DFT results

[HSE06+D3(BJ)] Te₂Se (R3m), (0001) in-plane biaxial strain of -1%: computed lowest direct band-gap energy E_dir = 1.007 eV
[DD-PBE0] CaAgSeBr (R-3m): computed lowest direct band-gap energy E_dir = 3.045 eV
[hybrid DFT (HSE06)] B₂AsSb (R3m), (0001) in-plane biaxial strain of +1.6%: computed lowest direct band-gap energy E_dir = 1.819 eV
[DFT-PBEsol] BiNbO₄ (Cmc2₁), +2.25% strain along [010], no Poisson relaxation: computed lowest direct band-gap energy E_dir = 2.771 eV [experimental value: BiNbO4 (P-1): optical gap 3.36 eV (at an unstated temperature, by diffuse reflectance, on a polycrystal)]
[DFT-PBEsol] Ga₃AlPSb₃ (Cm) (remark: doubtful: the gap is so narrow that the bands may be crossed or inverted): computed lowest direct band-gap energy E_dir = 0.080 eV
[hybrid DFT (HSE06)] SrZn₂O₃ (Immm): computed lowest direct band-gap energy E_dir = 3.564 eV
[HSE06+D3(BJ)] NS₂O (P-1): computed lowest direct band-gap energy E_dir = 3.377 eV
[hybrid DFT (HSE06)] LiYRhSb (F-43m), same cell size and shape as LiScRhSb: computed lowest direct band-gap energy E_dir = 1.665 eV
[hybrid DFT (HSE06)] Al₂B₃N₅ (R3m), at a pressure of 5 GPa: computed lowest direct band-gap energy E_dir = 5.157 eV
[hybrid DFT (HSE06)] ScInN₂ (P3m1), at a pressure of 12 GPa: computed lowest direct band-gap energy E_dir = 2.089 eV
[DFT-PBEsol] YTeI (P4/nmm): computed lowest direct band-gap energy E_dir = 0.928 eV
[DFT (LDA)] H₂InI₅ (P1): computed lowest direct band-gap energy E_dir = 2.062 eV
[rVV10] ZnPb₃S₃Se (R3m) (remark: doubtful: the gap is so narrow that the bands may be crossed or inverted): computed lowest direct band-gap energy E_dir = 0.398 eV
[TASK] BBr₃ (P6₃/m), at a pressure of 2 GPa: computed lowest direct band-gap energy E_dir = 5.121 eV
[DFT-PBEsol] rocksalt CaO (Fm-3m), at a pressure of 12 GPa: computed lowest direct band-gap energy E_dir = 3.802 eV [experimental value: CaO (Fm-3m) at ambient pressure: smallest direct gap 7.08 eV (assigned to Γ though others put the least direct gap at X, at an unstated temperature)]
[DFT-PBEsol] Cu2ZnAl2Se5 (Cm): computed lowest direct band-gap energy E_dir = 0.465 eV